At the PET-OMat-S (machine-learned potential) level, Ag3BiS2Te2 [#5] shows an atomic volume of 29.8 Å³/atom. According to DFT (PBEsol), Al7P2As3Sb2 [R3m] (-3% biaxial strain in the (10-10) plane) has an atomic volume of 22.9 Å³/atom. At the r2SCAN meta-GGA level, Al5P4As [I-4m2] (at 2 GPa) shows an atomic volume of 20.5 Å³/atom. According to r2SCAN meta-GGA, Mg3TlN [#221] has an atomic volume of 16.5 Å³/atom. At the rVV10 level, ZrWSeTe3 [P3m1] shows an atomic volume of 27.7 Å³/atom. According to DFT-LDA, NbGa [#63] has an atomic volume of 15.8 Å³/atom. At the PET-OMat-S (machine-learned potential) level, Zn6S2SeTe3 [P3m1] shows an atomic volume of 25.4 Å³/atom. According to DFT (PBEsol), ordered Si0.5Ge0.25Sn0.25 [#156] has an atomic volume of 23.9 Å³/atom. According to PET-OMAD-S (machine-learned potential), Ir2Au [#139] has an atomic volume of 15.1 Å³/atom. According to r²SCAN+rVV10, Nb2PdSi2 [#71] (under uniaxial strain of +1.5% in the [100] direction) has an atomic volume of 15.2 Å³/atom. According to PET-OMat-S (machine-learned potential), Cd3Mg2S3Se2 [#160] has an atomic volume of 26.4 Å³/atom. According to PET-OMat-S (machine-learned potential), In6NP4As [P3m1] (at 1 GPa) has an atomic volume of 24.8 Å³/atom. At the r2SCAN meta-GGA level, Ge4S2SeTe [#119] (P = 1.5 GPa) shows an atomic volume of 21.7 Å³/atom. According to DFT-LDA, YSeH [#194] has an atomic volume of 15.7 Å³/atom. Experiment gives CdTe (F-43m) a volume of 34.01 Å³/atom (diffraction). According to r2SCAN meta-GGA, cadmium telluride [#136] has an atomic volume of 37.1 Å³/atom. At the DFT (PBEsol) level, TaNb2N3 [#194] shows an atomic volume of 10.4 Å³/atom. According to MACE-MPA-0 (machine-learned potential), NbCo3Si4 [R3] has an atomic volume of 12.3 Å³/atom. At the DFT (PBEsol) level, YZn2Ga2 [I4/mmm] (at 1.5 GPa) shows an atomic volume of 17.3 Å³/atom. As measured, Mo (Im-3m) has a volume of 15.59 Å³/atom (diffraction). At the DFT-LDA level, molybdenum shows an atomic volume of 15.1 Å³/atom. At the DFT (PBEsol) level, CuBSSe [Cc] shows an atomic volume of 15.1 Å³/atom. At the rVV10 level, PbCdSe2 [#160] shows an atomic volume of 31.3 Å³/atom. At the HSE06 hybrid DFT level, Ba2MnZn2As2O2 [#139] (under biaxial strain of +1% in the (001) plane) shows an atomic volume of 19.8 Å³/atom. According to r2SCAN meta-GGA, CdZn5SSe5 [#8] has an atomic volume of 23.1 Å³/atom. According to PET-MAD-S 1.6+D3(BJ) (machine-learned potential), HfSSe [#156] (under biaxial strain of -3% in the (0001) plane) has an atomic volume of 22.7 Å³/atom.